In experiments on FeS2 (pyrite, Pa-3), the shear modulus is 132.5 GPa (isotropic polycrystalline average), the Young's modulus is 299.9 GPa, the Poisson's ratio is 0.137, the longitudinal speed of sound is 8.1 km/s (isotropic polycrystalline average) and the transverse speed of sound is 5.18 km/s (isotropic polycrystalline average). When marcasite FeS2 (Pnnm) is calculated with r²SCAN, the G<sub>VRH</sub> is 136.0 GPa, the E<sub>VRH</sub> is 316.2 GPa, the Poisson's ratio ν<sub>H</sub> in the Hill approximation is 0.163, the aggregate compressional wave velocity V<sub>P</sub> is 8.276 km s⁻¹ and the transverse elastic wave velocity in the polycrystal is 5.252 km s⁻¹.

When AlSCl (orthorhombic) is measured, the density is 1.87 g/cm³. When AlSCl (P2<sub>1</sub>/m, No. 11) is calculated with HSE06+D3, the cell parameter a is 5.608 angstrom, the lattice parameter b is 3.644 angstrom, the length of lattice vector c is 7.563 angstrom, the crystal density is 2.030 g/cm³, the mean nearest-neighbour distance is 2.148 angstrom and the conventional unit-cell parameter β is 89.82 degrees.

When Hg<sub>2</sub>SiS<sub>4</sub> (I-42m, No. 121) is calculated with HSE06, the electron band mass is 0.21 m0.

When InGa<sub>2</sub>AlAs<sub>4</sub> (P-42m, No. 111) is calculated with r²SCAN (remark: doubtful), the total (electronic + ionic) dielectric constant is 13.2.

We ran HSE06 on SnAuAgIn (I-4m2, No. 119) and found that its volume is 21.1 Å3/atom.

When Rb<sub>2</sub>CsKAg<sub>4</sub>S<sub>4</sub> (C2/m, No. 12) is calculated with HSE06 (remark: without LO-TO splitting), the highest Γ-point phonon frequency is 269 cm⁻¹.

When HfRuI<sub>6</sub> (P-31m, No. 162) (+1.5% biaxial strain parallel to (0001), zero out-of-plane strain) is calculated with rVV10 (remark: without LO-TO splitting), the highest Γ-point phonon frequency is 186 cm⁻¹.

We ran PET-MAD-S 1.6 (machine-learned potential) on Al<sub>2</sub>InGaAsSb<sub>3</sub> (Amm2, No. 38) and found that its lowest optical phonon frequency at Γ (imaginary shown as negative) is 30.72 cm⁻¹.

In experiments on SiO2 (P42/mnm) at ambient pressure, the optical gap is 8.75 eV (single crystal, 290 K, optical absorption threshold). We ran HSE06+D3 on SiO<sub>2</sub> (Ibam, No. 72) (under an applied pressure of 6 GPa) and found that its calculated minimum vertical band gap is 7.537 eV.

We ran r2SCAN+D3(BJ) on Li<sub>2</sub>CaI<sub>4</sub> (Cmmm, No. 65) and found that its volume is 32.3 Å3/atom.

When CdSi (Cmcm, No. 63) is calculated with r²SCAN, the average DOS within approximately ±0.4 eV of the Fermi level is 0.309 states/eV per atom.

Experiment gives TaGeSi (P6222) a resistivity of 60 μΩ cm (298 K). We ran r²SCAN on TaGeSi (P4/mmm, No. 123) and found that its e-ph resistivity at room temperature (I ∥ ab) is 9.857 μΩ-cm, its phonon-limited electrical resistivity ρ<sub>c</sub> at room temperature is 14.48 μΩ-cm, its λ is 0.290 and its mean free path of electrons at room temperature is 13.09 nm.

In the lab, ScCo2Sn (Fm-3m) at ambient pressure shows a volume of 14.81 Å³/atom (diffraction). We ran HISS on Heusler ScCo<sub>2</sub>Sn (under an applied pressure of 5 GPa) (remark: doubtful) and found that its volume is 15.7 Å3/atom.

When LaCoIn5 (P4/mmm) is calculated with PET-OMat-S (machine-learned potential), the volume is 24.0 Å3/atom.

We ran PBEsol on Mg<sub>3</sub>ZnS<sub>2</sub>Se<sub>2</sub> (C2, No. 5) and found that its total (electronic + ionic) dielectric constant is 7.6.

We ran r²SCAN on CuHg<sub>2</sub>AlS<sub>4</sub> (I-4, No. 82) and found that its G<sub>VRH</sub> is 23.92 GPa, its E<sub>VRH</sub> is 64.51 GPa, its elastic stiffness constant C<sub>11</sub> is 92.54 GPa, its elastic stiffness constant C<sub>12</sub> is 62.76 GPa and its elastic stiffness constant C<sub>13</sub> is 61.02 GPa.

When BiAsTe<sub>2</sub>S (P2/m, No. 10) (lattice fixed to that of BiSbTe<sub>2</sub>S) is calculated with PET-MAD-S 1.6+D3(BJ) (machine-learned potential) (remark: without LO-TO splitting), the highest Γ-point phonon frequency is 245 cm⁻¹.

We ran HSE06 on Al<sub>4</sub>Ga<sub>2</sub>SbAs<sub>5</sub> (R3, No. 146) and found that its largest normal-mode wavenumber at the simulation cell's Brillouin-zone center is 362.2 cm⁻¹ and its Al<sub>2</sub>GaSb<sub>3</sub>–Al<sub>2</sub>GaAs<sub>3</sub> mixing energy (R3 endmembers as reference) is 18.46 meV atom⁻¹.

When CuGa<sub>3</sub>As<sub>2</sub>Te<sub>2</sub> (P-4m2, No. 115) is calculated with PET-OMat-S (machine-learned potential), the elastic stiffness constant C<sub>44</sub> is 39.89 GPa, the Poisson's ratio ν<sub>H</sub> in the Hill approximation is 0.262, the aggregate compressional wave velocity V<sub>P</sub> is 4.125 km s⁻¹, the transverse elastic wave velocity in the polycrystal is 2.344 km s⁻¹ and the Debye temperature Θ<sub>D</sub> from the average sound velocity is 262.1 K.

When W<sub>2</sub>NiAl<sub>3</sub> (R-3m, No. 166) (uniaxial strain ε = -1.5% along [0001]) is calculated with HSE06, the lowest optical phonon frequency at Γ (imaginary shown as negative) is 118.3 cm⁻¹.

When Hf<sub>2</sub>SnS<sub>5</sub>Se (P3m1, No. 156) is calculated with SevenNet-0+D3(BJ) (machine-learned potential), the lowest optical phonon frequency at Γ (imaginary shown as negative) is 20.97 cm⁻¹.

We ran PET-OMat-S (machine-learned potential) on Na8SeS3 (Pm-3m) and found that its average κ<sub>L</sub> at room temperature is 2.819 W m-1 K-1 and its directionally averaged lattice thermal conductivity at room temperature without isotope scattering is 2.832 W m-1 K-1.

We ran PET-OMat-S+D3(BJ) (machine-learned potential) on ordered Sc<sub>0.25</sub>Al<sub>0.75</sub>N (Pm, No. 6) (+3% biaxial strain parallel to (100), zero out-of-plane strain) and found that its E(ε) − E(0) is 26.36 meV atom⁻¹ and its direction-averaged in-plane stress σ<sub>ip</sub> (positive for tension) is 11.70 GPa.

When ordered HfSi<sub>0.75</sub>Ge<sub>0.25</sub> (Pmm2, No. 25) is calculated with r²SCAN, the ΔE<sub>f</sub> is -0.51 eV per atom.